DFT results

According to PET-OMATPES (a learned potential that was trained on r²SCAN), at its own relaxed structure and not DFT's, L21 SnTiNi₂ has a ΔEf of -0.43 eV per atom. Experimentally, SnTiNi2 (Fm-3m) has a formation enthalpy of -187 kJ/mol (298 K, direct reaction calorimetry).
At the optB86b-vdW level, Zr₅Ge₃ (space group No. 193) shows a ΔEf of -0.84 eV per atom.
According to rev-vdW-DF2, Bi2WO6 (space group Pca21) has a ΔEf of -1.85 eV per atom. Experiment gives Bi2WO6 (Pca21) a formation enthalpy of -1441 kJ/mol (oxide-melt solution calorimetry).
According to r²SCAN+rVV10, corrected for spin-orbit coupling, A15 SnV₃ has a ΔEf of -0.16 eV per atom. In experiments on it, the formation enthalpy is -66.9 kJ/mol, or -0.173 eV/atom (cubic, 298 K).
According to HSE06+D3, stannite copper cadmium tin selenide (space group No. 121) has a ΔEf of -0.45 eV per atom.
According to r²SCAN+D3, defect chalcopyrite cadmium indium telluride has a ΔEf of -0.48 eV per atom.
At the BLYP level, yttrium iron garnet (Y₃Fe₅O₁₂) (space group No. 230) shows a ΔEf of -2.32 eV per atom. Measurements on it find a formation enthalpy of -4980 kJ/mol, or -2.58 eV/atom (cubic garnet, powder, 298 K, oxide melt drop solution calorimetry).
According to HSE06, beryllium orthosilicate (Be₂SiO₄) (space group No. 148) has a ΔEf of -2.90 eV per atom. Experiment gives Be2SiO4 (R-3) a formation enthalpy of -2144.3 kJ/mol (298 K).
At the PBE level, FeK₂Ge₃Se₈ (space group No. 4) shows a ΔEf of -0.54 eV per atom.
According to PBE+D3, cobalt diphosphide (CoP₂) (space group No. 14) has a ΔEf of -0.66 eV per atom.
According to B3LYP, TlSe-type thallium indium selenide has a ΔEf of -0.66 eV per atom.
According to BEEF-vdW, MnP-type chromium monoarsenide has a ΔEf of -0.18 eV per atom.